At the DFT-HSE06 level, Cu1 Li2 O4 P1 (space group #31) shows a computed electronic band gap of 3.67 eV.
According to DFT-HSE06, B3 Cu2 Li1 S6 (space group #122) has a computed electronic band gap of 2.80 eV.
According to an optimally tuned hybrid with spin-orbit coupling, As1 Ge1 In1 Si1 (space group #24) has a computed electronic band gap of 0.79 eV.
According to DFT-HSE06, As1 La1 O3 (space group #11) has a computed electronic band gap of 3.96 eV.
According to r2SCAN+rVV10, Cl2 H6 Li3 O6 Sb1 (space group #186) has a computed electronic band gap of 3.86 eV.
According to DFT-HSE06, zinc tantalum oxide (ZnTa2O4) (space group #194) has a computed electronic band gap of 1.37 eV.
At the DFT-HSE06 level, Mg2Al2GeTe3 (space group P21) shows a computed electronic band gap of 1.59 eV.
At the DFT-HSE06 level, B11 Cs3 H2 Si1 (space group #63) shows a computed electronic band gap of 0.85 eV.
According to DFT-r2SCAN, K1 Se1 Te2 Th2 (space group #164) has a computed electronic band gap of 0.00 eV.
According to DFT-r2SCAN, sodium vanadium sulfide (NaV4S8) (space group #8) has a computed electronic band gap of 0.00 eV.
At the DFT-HSE06 level, Ba1 Bi1 Cl1 O2 (space group #63) shows a computed electronic band gap of 4.34 eV. When it is measured, the band gap is 3.71 eV (powder, UV-vis diffuse reflectance).
At the DFT-HSE06 level, Al1 O4 P1 (space group #2) shows a computed electronic band gap of 7.52 eV. In the lab, Al1 O4 P1 (phase not stated) shows an optical gap of 8.1 eV.
At the G0W0 with spin-orbit coupling level, O5 Si1 Sn3 (space group #9) shows a computed electronic band gap of 2.77 eV.
At the DFT-r2SCAN level, intermetallic Ta2Pd3 (space group #47) shows a computed electronic band gap of 0.00 eV.
According to DFT-HSE06, Cu2CdGe3S8 (space group R-3m) has a computed electronic band gap of 0.99 eV.
According to DFT-r2SCAN, intermetallic Ca7Al (space group #123) has a computed electronic band gap of 0.00 eV.
According to DFT-HSE06, F2 Mg2 Se1 (space group #141) has a computed electronic band gap of 4.08 eV.
At the DFT-HSE06 level, magnesium zinc tungsten oxide (MgZnWO5) (space group #12) shows a computed electronic band gap of 4.85 eV.
According to DFT-HSE06, Cd1 Cu2 Ge1 S3 Te1 (space group #8) has a computed electronic band gap of 1.24 eV.
At the DFT-HSE06 level, B4 C4 Li2 Mg1 (space group #15) shows a computed electronic band gap of 1.87 eV.
According to DD-r2SCANH with spin-orbit coupling, ordered Hf0.5Ti0.5O2 (space group #13) has a computed electronic band gap of 5.39 eV. When Hf0.5Ti0.5O2 (orthorhombic, Pbcn) is measured, the optical gap is 3.42 eV (nanostructure, nanocrystalline sputtered film, allowed indirect transition, optical transmission).
At the DFT-HSE06 level, AuScS2 (space group R-3m) shows a computed electronic band gap of 2.21 eV.
According to DFT-HSE06, CuReO4 (space group Cmcm) has a computed electronic band gap of 2.70 eV.
According to DFT-HSE06, Ag2 Ga3 Mg2 Na1 S8 (space group #7) has a computed electronic band gap of 2.94 eV.